Calculated properties

r²SCAN run on MgScPtCu [F-43m] finished: a = 6.392 Å, ρ_calc = 8.339 g/cm^3, mean NN distance = 2.768 Å
r²SCAN0 run on Rb4Au4Se2TeS [Imm2], external pressure of 2 GPa finished: calculated bandgap energy = 3.47 eV
HSE06 run on CuAlSnS4 [I-4] finished: calculated direct gap Eg,dir = 2.469 eV
r²SCAN run on Na2Cs [P63/mmc] finished: DOS within ~0.4 eV of EF = 0.615 states/eV per atom
PBEsol run on hexagonal Na3Sb [P63/mmc], at 4 GPa finished: volume per atom = 24.9 Å3/atom [experiment: Na3Sb (P63/mmc) at ambient pressure: volume = 29.48 Å³/atom (diffraction)]
PBEsol run on CdHg5Te6 [P3m1] (remark: without LO-TO splitting) finished: ω_max(Γ) = 148 cm^-1
LDA run on Li2In2TeSe3 [C2] finished: calculated bandgap energy = 1.31 eV
mBEEF run on LiPr2O3H [Immm] (remark: doubtful: it includes the strain energy of another functional's geometry) finished: ΔEf = -2.74 eV atom⁻¹
PBEsol run on Li2AuCuTe2 [P-6m2] (remark: without LO-TO splitting) finished: ω_max(Γ) = 276 cm^-1
MS0 run on Co2Cu2Al [I4/mmm] finished: DOS within ~0.2 eV of EF = 0.261 states/eV per atom, electron spin polarization in an energy window around EF = 28.16 %, largest local spin magnetic moment μ_spin = 1.447 Bohr magnetons
HSE06 run on vacancy-ordered double perovskite Rb2ZrCl6 finished: ΔEf = -2.11 eV atom⁻¹
r²SCAN+D3(BJ) run on ZrSn2S4Se2 [P3m1], +1.5% uniaxial deformation along [11-20] finished: calculated direct gap Eg,dir = 1.501 eV